C8H5N4NaO4 (P-1): calculated and measured properties

Volume: calculated: r2SCAN+rVV10 11.16 Å³/atom | lab: 11.84 Å³/atom (296 K, diffraction)